Simulation summary

| Compound | Symmetry | Case | Theory | Remark | Result | measured |
|---|---|---|---|---|---|---|
| Li₂TaNbO₆ | No. 148 | under uniaxial strain of +1% in the [1-100] direction | GGA-PBEsol | doubtful | electron band mass 0.60 m_e | - |
| ZrTe₂ (zirconium ditelluride) | No. 205 | - | DFT-LDA | doubtful: it includes the strain energy of another functional's geometry | ΔE vs. 1T structure 304.9 meV/atom | - |
| CdMnTe₂ | No. 8 | under uniaxial strain of -1.5% in the [100] direction | GGA-PBEsol | - | maximum first-shell bond length around manganese 2.696 Å; mean ε_trans 0.517 % | - |
| HfGeSi₄Sb₈ | No. 82 | - | GGA-PBE | - | DOS within ~0.4 eV of EF 0.412 states/eV per atom | - |
| fcc cobalt | - | - | SevenNet-0 (machine-learned potential) | - | volume 10.9 Å³ per atom | volume = 11.13 Å³/atom (diffraction) |
| ZrS | P4/nmm | - | GGA-PBEsol | - | volume 17.3 Å³ per atom | volume = 19.88 Å³/atom (diffraction) |
| CoPtCu₂ | No. 47 | lattice parameters set to CoPtNi₂ values | GGA-PBEsol | - | average nearest-neighbor distance 2.478 Å; average distance from the Cu site to its 12 nearest neighbors 2.551 Å | - |
| Zr₂PO | No. 166 | under 7.5 GPa | rev-vdW-DF2 | - | DOS within ~0.2 eV of EF 0.531 states/eV per atom; mean Fermi speed 5.354 10⁵ m/s | - |